Simulation summary

When Ba2In3PaTe6 (C2/m) is calculated with r²SCAN+rVV10, the volume is 38.1 Å³ per atom.
We ran r²SCAN on Sc2Zr3Si4 (P21/c) and found that its volume is 19.0 Å³ per atom.
We ran r²SCAN+rVV10 on KCaP (P4/nmm) and found that its volume is 30.8 Å³ per atom.
When Cr5B2As (I4/mcm) is calculated with r²SCAN, the volume is 10.9 Å³ per atom.
We ran r²SCAN on YNi4Cu (P-6m2) and found that its volume is 13.4 Å³ per atom.
We ran r²SCAN on Ba8PtIn2 (C2/m) and found that its volume is 43.6 Å³ per atom.
We ran r²SCAN+U on CuTeF6 (P-1) and found that its volume is 14.2 Å³ per atom.
When CsTc(PO4)2 (R-3) is calculated with r²SCAN, the volume is 15.7 Å³ per atom.
We ran r²SCAN+rVV10 on KAgCd2Br6 (C2/c) and found that its volume is 32.8 Å³ per atom.
We ran r²SCAN+U+rVV10 on Rb2CoBr2F2 (C2/m) and found that its volume is 24.1 Å³ per atom.
We ran r²SCAN on CaRh4Si2 (P42/mnm) and found that its volume is 15.4 Å³ per atom.
We ran r²SCAN+rVV10 on Na2ThTe3 (C2/m) and found that its volume is 32.9 Å³ per atom.
When CsMgZn3P3 (Pmm2) is calculated with r²SCAN, the volume is 22.3 Å³ per atom.
When LiBaYS3 (Cmcm) is calculated with r²SCAN, the volume is 23.7 Å³ per atom.
When YAuSb (P63/mmc) is calculated with r²SCAN, the volume is 24.6 Å³ per atom.
We ran r²SCAN on SrLa2Pd9 (R-3m) and found that its volume is 19.3 Å³ per atom.
When Ni2Ga (C2/m) is calculated with r²SCAN, the volume is 11.4 Å³ per atom.
We ran r²SCAN on CrMnCoGa (F-43m) and found that its volume is 12.8 Å³ per atom.
When Rb3NaCo2Br8 (P-3m1) is calculated with r²SCAN+U+rVV10, the volume is 33.7 Å³ per atom.
We ran r²SCAN on Ba(SCN)Cl (P21/m) and found that its volume is 23.6 Å³ per atom. In the lab, it shows a volume of 23.32 Å³/atom (diffraction).
We ran r²SCAN+U on Na3Ca2PuO6 (C2/m) and found that its volume is 13.7 Å³ per atom.
We ran r²SCAN on La3IrPt2 (C2/m) and found that its volume is 26.1 Å³ per atom.
When Nb3Rh4Zn (Pmma) is calculated with r²SCAN, the volume is 15.1 Å³ per atom.
When K3TlPu2S6 (C2/m) is calculated with r²SCAN+rVV10, the volume is 27.2 Å³ per atom.
When Rb2PbI2F2 (I4/mmm) is calculated with r²SCAN+rVV10, the volume is 31.1 Å³ per atom.
When Sc4Ir2PtZn (R-3m) is calculated with r²SCAN, the volume is 17.2 Å³ per atom.
When ScWMn (Imma) is calculated with r²SCAN, the volume is 16.9 Å³ per atom.
When Ga2TeSeS (Cc) is calculated with r²SCAN+rVV10, the volume is 26.3 Å³ per atom.
We ran r²SCAN+U on K2NaPu3O12 (R-3m) and found that its volume is 16.2 Å³ per atom.
When PbCN2 (Pnma) is calculated with r²SCAN+rVV10, the volume is 15.5 Å³ per atom. Experiment gives PbCN2 (Pna21) a volume of 15.75 Å³/atom (diffraction).
When Ti2ZnAl3 (Cmmm) is calculated with r²SCAN, the volume is 15.5 Å³ per atom.
When C24H24N10O8Zn (P-1) is calculated with r²SCAN+rVV10, the volume is 9.5 Å³ per atom.